compound, space group, system, method, remark, result, measured
δ-MoN, P63mc, -, BEEF-vdW, -, bulk elastic modulus 320 GPa, "bulk modulus = 360 GPa (polycrystal, ultrasonic velocities)"
double perovskite La2MgTiO6, -, -, revTPSS, -, cell parameter a 5.562 Å; lattice constant b 5.583 Å; c 9.622 Å; angle between the a and c axes 125.21 deg, "a = 5.564 Å (powder XRD, on the paper's own axes)"
trirutile ZnSb2O6, -, r2SCAN-optimized structure, HISS, -, computed E_gap 3.81 eV, "band gap = 3.35 eV (powder, UV-vis diffuse reflectance)"
monoclinic GdCd4O(BO3)3, "Cm, No. 8", -, r2SCAN0, -, E_f -2.26 eV/atom, -
Cs2HgSe2, Pbam, -, DFT (PBEsol), -, cell parameter a 8.188 Å; lattice constant b 10.281 Å; c 4.720 Å, "a = 8.185, b = 10.33, c = 4.711 Å (100 K, diffraction, on the paper's own axes)"
cubic CdF2, -, -, HSE06+D3, -, characteristic Debye temperature Θ 326 K, "Debye temperature = 322.7 K (fluorite, 295 K, from elastic constants, Hill average of single-crystal constants, ultrasonic pulse)"
cubic Cs2NaBiCl6, "Fm-3m, No. 225", -, DFT (LDA), -, average volume per atom 29.4 Å3/atom, "volume = 31.87 Å³/atom (298 K, diffraction)"
Cs2AgSbCl6 double perovskite, -, -, revPBE, -, E_f -1.26 eV/atom, -
NaInTe2, I4/mcm, -, vdW-DF2, -, cell parameter a 8.659 Å; c 7.529 Å, "a = 8.33, c = 7.27 Å"
AlB2-type ZrB2, -, -, rVV10, -, bulk elastic modulus 235 GPa, bulk modulus = 218 GPa
YbP, Fm-3m, -, RPBE, -, net spin moment 0.00 μ_B/atom, -
Ba3Ta2Se9, P21/c, -, DFT (PBE), -, cell parameter a 7.429 Å; lattice constant b 12.658 Å; c 17.851 Å; angle between the a and c axes 97.01 deg, "a = 7.358, b = 12.374, c = 17.593 Å (monoclinic Ba3TM2Se9 type, 273 K, single-crystal XRD, on the paper's own axes)"
LiH, Fm-3m, -, rVV10, -, longitudinal sound velocity 10.6 km s⁻¹; transverse sound velocity 7.16 km s⁻¹; characteristic Debye temperature Θ 1157 K, "longitudinal speed of sound = 10.05 km/s (polycrystal, 298 K, 7Li isotope, ultrasound), transverse speed of sound = 6.75 km/s (polycrystal, 298 K, 7Li isotope, ultrasound), Debye temperature = 936 K (0 to 298 K, calorimetric, average over temperature range)"
trigonal Cs3Sb2Br9, "P-3m1, No. 164", -, DFT (PBEsol), -, computed Eg^dir 1.75 eV, optical gap = 2.3 eV (trigonal)
orthorhombic IrS2, "Pnma, No. 62", -, BLYP, -, E_f -0.36 eV/atom, formation enthalpy = -138 kJ/mol
CrS, C2/c, -, SCAN, -, E_f -0.82 eV/atom, "formation enthalpy = -155.6 kJ/mol, or -0.8063 eV/atom (monoclinic, 298 K)"
trirutile NiTa2O6, -, -, r2SCAN+U, in its own antiferromagnetic order, net spin moment 0.00 μ_B/atom, -
orthorhombic Ca2CuO3, "Immm, No. 71", -, "r2SCAN, Reuss's bound at 300 K", -, bulk elastic modulus 114 GPa, -
bcc Cr, -, -, OFR2, -, average volume per atom 11.7 Å3/atom, volume = 11.99 Å³/atom (diffraction)
tetragonal LuAu2, "I4/mmm, No. 139", -, hybrid DFT (HSE06), -, cell parameter a 3.671 Å; c 8.948 Å, "a = 3.623, c = 8.875 Å (MoSi2 type)"
USi2, I41/amd, -, "MACE-MPA-0 (a learned potential that was trained on PBE), at its own relaxed structure and not DFT's", -, average volume per atom 17.9 Å3/atom, volume = 18.14 Å³/atom (diffraction)
NaSc(SeO3)2, Pnma, -, r2SCAN+D3, -, E_f -1.89 eV/atom, -
rhombohedral LuFe2O4, "R-3m, No. 166", -, vdW-DF3-opt2, -, computed E_gap 0.00 eV, "optical gap = 0.5 eV (roughly, the onset of charge transfer from Fe²⁺ to Fe³⁺, at an unstated temperature, from optical transmittance, on a single crystal)"
orthorhombic Ba2YCu3O7, -, -, vdW-DF2, -, C33 120 GPa; C44 43.1 GPa; C66 74.6 GPa, -